DFT results

PET-OMAD-S (machine-learned potential) run on Si5C3Ge2 [R3m] finished: elastic constant C44 = 63.40 GPa
DFT (PBE) run on CuAu-type In0.5Ga0.5As (remark: doubtful) finished: elastic constant C44 = 39.22 GPa, Poisson's ratio (Hill average) = 0.272, Vickers hardness (empirical estimate) = 4.366 GPa, longitudinal speed of sound in a polycrystal = 4.205 km/s, transverse speed of sound in a polycrystal = 2.355 km/s, elastic Debye temperature = 261.3 K
optB86b-vdW run on NbGe [Fm-3m] finished: elastic constant C44 = 21.50 GPa, Poisson's ratio (Hill average) = 0.339, longitudinal speed of sound in a polycrystal = 5.370 km/s, transverse speed of sound in a polycrystal = 2.649 km/s, elastic Debye temperature = 336.9 K
MACE-MPA-0 (machine-learned potential) run on NbRu2Co [P4/mmm] finished: elastic constant C44 = 127.0 GPa, Poisson's ratio (Hill average) = 0.336, longitudinal speed of sound in a polycrystal = 5.996 km/s, transverse speed of sound in a polycrystal = 2.983 km/s, elastic Debye temperature = 413.5 K
DFT (PBEsol) run on Hg2ZnTe3 [P3m1] (remark: doubtful: the k-mesh, or the interpolation on it, may be too coarse) finished: elastic constant C44 = 14.54 GPa, Poisson's ratio (Hill average) = 0.349, longitudinal speed of sound in a polycrystal = 2.956 km/s, transverse speed of sound in a polycrystal = 1.425 km/s, elastic Debye temperature = 149.7 K
DFT (PBE) run on InGa2Sb3 [I-4m2] (remark: doubtful) finished: elastic constant C44 = 28.24 GPa, Poisson's ratio (Hill average) = 0.277, Vickers hardness (empirical estimate) = 3.296 GPa, longitudinal speed of sound in a polycrystal = 3.660 km/s, transverse speed of sound in a polycrystal = 2.032 km/s, elastic Debye temperature = 211.3 K
SevenNet-l3i5 (machine-learned potential) run on FeNi3Si4 [R3] finished: elastic constant C44 = 52.38 GPa
DFT (PBE) run on cinnabar-type CdTe [P3221], on the lattice of HgTe finished: elastic constant C44 = 15.68 GPa, longitudinal speed of sound in a polycrystal = 2.961 km/s, transverse speed of sound in a polycrystal = 1.587 km/s, elastic Debye temperature = 163.2 K [measured: unstrained CdTe (F-43m): Debye temperature 158 K (from elastic constants, from measured elastic constants); unstrained CdTe (zincblende, F-43m): longitudinal speed of sound 3.35 km/s, transverse speed of sound 1.7 km/s (300 K)]
MACE-MPA-0 (machine-learned potential) run on NaTaO3 [R3c] finished: elastic constant C44 = 59.08 GPa, Poisson's ratio (Hill average) = 0.259, longitudinal speed of sound in a polycrystal = 5.704 km/s, transverse speed of sound in a polycrystal = 3.254 km/s, elastic Debye temperature = 467.0 K
MACE-MPA-0 (machine-learned potential) run on BaAl2TiO6 [P4/mmm] finished: elastic constant C44 = 64.65 GPa, Poisson's ratio (Hill average) = 0.295, longitudinal speed of sound in a polycrystal = 7.312 km/s, transverse speed of sound in a polycrystal = 3.940 km/s, elastic Debye temperature = 595.1 K
SevenNet-0 (machine-learned potential) run on Y3InN4 [R-3m] finished: elastic constant C44 = 54.41 GPa
SevenNet-0 (machine-learned potential) run on ScCdInO4 [R3m] finished: elastic constant C44 = 26.25 GPa, Poisson's ratio (Hill average) = 0.384, longitudinal speed of sound in a polycrystal = 5.665 km/s, transverse speed of sound in a polycrystal = 2.462 km/s, elastic Debye temperature = 341.8 K